## W3VCN (space group #44), -3% equibiaxial strain in (010)
rev-vdW-DF2 results
density of states within about 0.2 eV of the Fermi energy: 0.394 states/eV per atom

## BaFe2PAs (space group #42)
r2SCAN-L results
density of states within about 0.4 eV of the Fermi energy: 0.724 states/eV per atom

## Zr3Ti3Ge2As (space group #189)
HISS results
computed bandgap: 0.0 eV

## WF5 (space group #15)
r2SCAN+rVV10 results
remark: without LO-TO splitting
highest optical phonon frequency at Γ: 729 cm^-1
measured: WF5 (C2/m): highest zone-centre phonon = 751 cm⁻¹ (powder, 295 K, ATR infrared spectroscopy)

## AlB2-type NbB2 (space group #191)
WC results
V/N: 9 Å³/atom

## double perovskite Sr2AlTaO6, under an applied pressure of 10 GPa
HSE06 results
computed bandgap: 5.3 eV

## SnGe5 (space group #156), under an applied pressure of 3 GPa
LDA results
remark: without LO-TO splitting
highest optical phonon frequency at Γ: 295 cm^-1

## MoCuAl2 (space group #123)
TM results
computed bandgap: 0.0 eV

## rhombohedral Al4C3
HSE06 results
remark: without LO-TO splitting
highest optical phonon frequency at Γ: 890 cm^-1
measured: highest zone-centre phonon = 864 cm⁻¹ (the highest of six Raman-active modes, at room temperature, by Raman spectroscopy, on a powder)

## YCrF6 (space group #148), -1.5% equibiaxial strain in (0001)
PET-OMat-S (machine-learned potential) results
V/N: 17 Å³/atom

## Ta2NbTiN4 (space group #25)
HSE06 results
density of states within about 0.2 eV of the Fermi energy: 0.366 states/eV per atom

## SrHgO2 (space group #194), in the CaHgO2 lattice
r2SCAN results
ε(0): 6

## Ba3Lu4O9 (space group #155), -1% equibiaxial strain in (0001)
r2SCAN results
a: 5.939 Å
c-axis length: 25.03 Å
density ρ: 8.184 g/cm^3
mean NN distance: 2.261 Å
minimum distance from Ba to its nearest neighbors: 2.680 Å
maximum first-shell Ba–neighbour separation r_max: 2.775 Å

## Ga2BP3 (space group Cmc21), -0.75% uniaxial strain along [010]
LC-ωPBE results
computed direct gap E_g,dir: 6.798 eV

## CeCoGe3 (space group #107), ε_[100] = +1%, uniaxial
PBEsol results
computed bandgap: 0.0 eV
measured: unstrained CeCoGe3 (I4mm): band gap = 0 eV (a metal, no gap)

## B8 BaO
DD-r2SCANH results
computed bandgap: 4.7 eV
measured: BaO (Fm-3m): band gap = 3.95 eV

## BaRhZn2 (space group #166)
r2SCAN+SOC results
density of states within about 0.2 eV of the Fermi energy: 0.510 states/eV per atom

## Ti2Ge5C7 (space group #160), -2.4% equibiaxial strain in (0001)
PBEsol+DMFT results
largest long-lived d-shell local moment in the paramagnetic state: 0.000 μB
largest instantaneous d-shell moment m_inst: 1.464 μB

## NbPd2 (space group #71)
PBEsol results
intrinsic resistivity at 300 K: 11 μΩ cm

## KRb2InCl6 (space group #148), in the Cs2KInCl6 lattice
HSE06 results
computed direct gap E_g,dir: 5.140 eV

## YScHf2Ag2 (space group #2)
r2SCAN results
V/N: 22 Å³/atom

## Ba2ScO3 (space group #71), ε_[001] = +0.75%, uniaxial
MACE-MPA-0 (machine-learned potential) results
lowest optical-branch frequency at the BZ center (negative for an imaginary mode): 69.97 cm^-1

## SrCaIn4O8 (space group #216), in the SrCaSc4O8 lattice
PBEsol results
ε(0): 9

## CoCuNi2 (space group #10)
PBEsol results
magnetization M: 0.6 Bohr magnetons per atom